{"compound": "LuScB2O6", "space_group": "R-3", "method": "r2SCAN meta-GGA", "average ε∞": 3.438, "isotropically averaged refractive index n(λ → ∞)": 1.854, "linear birefringence (e-ray index minus o-ray index)": -0.084}
{"compound": "Ca3InGa", "space_group": "Cmcm", "method": "DFT (PBEsol)", "remark": "without LO-TO splitting", "highest Γ-point phonon frequency [cm-1]": 196}
{"compound": "Nb4B2SnGe", "space_group": "P-6m2", "system": "neutral V(Ge), 32-atom supercell, elemental reference states", "method": "r2SCAN meta-GGA", "formation energy E_f [eV]": 2.39}
{"compound": "NbWMo2Se8", "space_group": "Cm", "system": "neutral V(Se) (site 4 of 8), supercell of 24 atoms", "method": "GFN1-xTB (tight binding)", "electronic density of states near the Fermi level (within about 0.4 eV) [states/eV per atom]": 0.548}
{"compound": "BiTeO4", "space_group": "P1", "system": "Se(Te) (3-fold site), 1 out of 8", "method": "PET-OMat-S (machine-learned potential)", "substitution energy [eV]": 1.08}
{"compound": "TaSn2S2Se4", "space_group": "C2/m", "method": "r2SCAN+D3(BJ)", "electronic density of states near the Fermi level (within about 0.2 eV) [states/eV per atom]": 0.183}
{"compound": "Sc2Ge3S3Te3", "space_group": "R3m", "system": "P(S) (site 3 of 3), 11.1% P doping", "method": "rVV10", "electronic density of states near the Fermi level (within about 0.4 eV) [states/eV per atom]": 0.340}
{"compound": "NaAgF2", "space_group": "P63/mmc", "system": "neutral Na(Ag), supercell of 32 atoms", "method": "DFT (PBEsol)", "average outward displacement of the defect's nearest neighbors [Å]": -0.087, "maximum displacement of a host atom from its unrelaxed position [Å]": 0.088}
{"compound": "Y4Au3Zn(110) surface", "space_group": "P4/mmm", "system": "thickness t = 10.1 Å", "method": "vdW-DF-cx", "remark": "doubtful: it includes the strain energy of another functional's geometry", "surface energy per unit area [J/m²]": 1.43}
{"compound": "YCo2Ge2(100) surface", "space_group": "I4/mmm", "system": "thickness t = 7.8 Å", "method": "HSE06 hybrid DFT", "workfunction [eV]": 4.32}
{"compound": "Ti3Al7", "space_group": "P-1", "system": "Ga(Al) (site 3 of 4), 1 out of 21", "method": "r2SCAN meta-GGA", "substitution energy [eV]": -0.02}
{"compound": "Zr2TaSe6", "space_group": "P-1", "system": "Sb(Se) (next to 2 Ta and 1 Zr), 1 out of 24", "method": "SOGGA11", "remark": "doubtful: it includes the strain energy of another functional's geometry", "substitution energy [eV]": 1.88}
{"compound": "W2SeTe3", "space_group": "P21/m", "system": "sheet, 2 layers", "method": "r2SCAN+rVV10", "mean nearest-neighbour distance [Å]": 2.632, "vertical distance between the top and bottom atoms [Å]": 10.64, "average interlayer spacing [Å]": 6.989}
{"compound": "Zn2GaNO2(100) surface", "space_group": "Cmc21", "system": "thickness t = 14.4 Å", "method": "DFT-LDA", "E_vac − E_VBM [eV]": 5.92}
{"compound": "V5W11", "space_group": "P4/mmm", "system": "neutral Vac(W) (site 1 of 4), supercell of 32 atoms", "method": "DFT (PBEsol)", "electronic density of states near the Fermi level (within about 0.4 eV) [states/eV per atom]": 0.661}
{"compound": "TiMnFeAl", "space_group": "F-43m", "method": "BEEF-vdW", "remark": "doubtful", "theoretical band gap [eV]": 0.00}
{"compound": "MgZrPdCu", "space_group": "F-43m", "method": "HSE03", "electronic density of states near the Fermi level (within about 0.4 eV) [states/eV per atom]": 0.599}
{"compound": "FeCo2Al3(101) surface", "space_group": "P4/mmm", "system": "thickness t = 10.7 Å", "method": "r2SCAN meta-GGA", "workfunction [eV]": 4.30}
{"compound": "Sr2Cu2CoO2S2", "space_group": "I4/mmm", "method": "DFT (PBEsol)", "lattice parameter a [Å]": 3.802, "c-axis lattice parameter [Å]": 18.61, "experimental value": "a = 3.991, c = 17.716 Å (diffraction)"}
{"compound": "Ti5C4O", "space_group": "R-3m", "system": "neutral V(C) (site 1 of 2), 40-atom supercell, elemental reference states", "method": "DFT (PBEsol)", "formation energy E_f [eV]": 1.42}
{"compound": "BaLaS2F", "space_group": "P4/nmm", "method": "r2SCAN+SOC", "electron band mass [m_e]": 0.51}
{"compound": "RuNi3Si4", "space_group": "R3", "system": "neutral Ni(Si) (next to 5 Ni, 2 Ru and 6 Si), 32-atom supercell, elemental reference states", "method": "PET-OMat-S (machine-learned potential)", "formation energy E_f [eV]": -0.35}
{"compound": "quaternary Heusler MnRhCoSn", "space_group": "F-43m", "method": "DFT (PBEsol)", "theoretical band gap [eV]": 0.00}
{"compound": "Ca2AgIn5", "space_group": "I4/mmm", "system": "neutral H(i), supercell of 32 atoms", "method": "DFT (PBEsol)", "electronic density of states near the Fermi level (within about 0.4 eV) [states/eV per atom]": 0.440}
{"compound": "Ge5Si3C2", "space_group": "Imm2", "method": "HSE06 hybrid DFT", "theoretical band gap [eV]": 0.00}
{"compound": "Co2Pt", "system": "(110) slab, ≈7-Å-thick layer, film plane {100} in the underlying cubic frame, outermost Co exchanged for Ni", "method": "DFT (PBEsol)", "magnetic moment per atom [μB/atom]": 0.94}
{"compound": "Mg5ZnO6", "space_group": "P-4m2", "system": "N(O) (site 1 of 3), 1 out of 12", "method": "TASK", "total spin moment ms of the cell [Bohr magnetons]": 0.994, "maximum local spin moment [Bohr magnetons]": 0.581}
{"compound": "SrCaI4", "space_group": "P2/m", "system": "nanosheet, 2 monolayers", "method": "HISS+SOC", "E_vac − E_VBM [eV]": 7.45}
{"compound": "RbAlPH", "space_group": "P63mc", "method": "HLE17", "electron band mass [m_e]": 0.47}
{"compound": "SmCo2Si2(101) surface", "space_group": "I4/mmm", "system": "thickness t = 3.6 Å", "method": "SOGGA", "remark": "doubtful", "magnetic moment per atom [μB/atom]": 1.13}
{"compound": "Al6P5Sb", "space_group": "C2", "system": "(100) surface, 11.8 Å film", "method": "BEEF-vdW", "remark": "doubtful: it includes the strain energy of another functional's geometry", "surface energy per unit area [J/m²]": 0.97}
{"compound": "NaCdVO4", "space_group": "Cmcm", "system": "P(O) (2-fold site), 1 out of 16", "method": "r2SCAN+rVV10", "total spin moment ms of the cell [Bohr magnetons]": 1}